SnSb2Te4, isolated sheet, bilayer, parallel stacking, Te over Sb by r2SCAN => theoretical energy gap 0.55 eV
MoWSSe3 [P3m1], 1 + 1 superlattice by LDA => theoretical energy gap 0.68 eV
WSeTe, sheet, two layers, parallel, Se over Te by HSE06@PBE => theoretical energy gap 1.33 eV
Cu2ScGaO4 [P-6m2], 2 + 2 superlattice by PBEsol => theoretical energy gap 0.95 eV
C15 ZrV2 [No. 227] by r2SCAN => theoretical energy gap 0.00 eV [experimental value: band gap 0 eV (a metal, no gap)]
molybdenum disulphide, isolated sheet, double layer, interlayer rotation 180°, S–S eclipsed across the interface by HSE03 => theoretical energy gap 1.98 eV
Pb3CdSe4 [R-3m] by PBE => theoretical energy gap 0.42 eV
zirconium disulfide, isolated sheet by PBE+D3(BJ) => theoretical energy gap 1.09 eV
In2Al2SbAsP2 [Pmm2], 3 + 3 superlattice by HSE06@PBE => theoretical energy gap 0.95 eV
zirconium tetrabromide [No. 13] by LDA => theoretical energy gap 2.56 eV
NbMoS4 [No. 187] by r2SCAN => theoretical energy gap 0.00 eV
CdHgZnS3 [No. 156] by PBE0 => theoretical energy gap 2.29 eV
MoSTe, isolated sheet, bilayer, parallel stacking, Te over Mo by PBE+D3(BJ) => theoretical energy gap 0.00 eV
MgZnO2 [No. 156] by PBE+D3 => theoretical energy gap 1.88 eV [experimental value: MgZnO2 (alloy, P63mc): band gap 4.5 eV (film)]
GeSnO4 [No. 11] by PBEsol => theoretical energy gap 1.30 eV
molybdenum ditelluride, isolated sheet, bilayer, one layer rotated by 180°, Te directly above Mo by HSEsol => theoretical energy gap 1.41 eV